Benchmark for IrBiS (P213)

Lattice constant a
- calculated, HSE06: 6.146 Å
- calculated, r2SCAN: 6.185 Å
- measured: 6.143 Å
- measured: 6.14 Å (single crystal, single-crystal X-ray diffraction)

Density
- calculated, r2SCAN: 12.16 g/cm³
- calculated, vdW-DF3-opt2: 12.15 g/cm³
- calculated, r2SCAN+D4: 12.29 g/cm³
- calculated, HSE06: 12.39 g/cm³
- calculated, r2SCAN+D3: 12.34 g/cm³
- calculated, PBE: 11.97 g/cm³
- calculated, r2SCAN+rVV10: 12.3 g/cm³
- measured: 12.41 g/cm³ (pyrite type, 298 K, ordered, X-ray density)

Highest zone-center phonon (calculated without LO-TO splitting)
- calculated, r2SCAN: 329 cm⁻¹
- calculated, PBEsol: 330 cm⁻¹
- calculated, PET-OMAD-S (machine-learned potential): 335.7 cm⁻¹
- measured: 328.8 cm⁻¹ (single crystal, 295 K, Raman)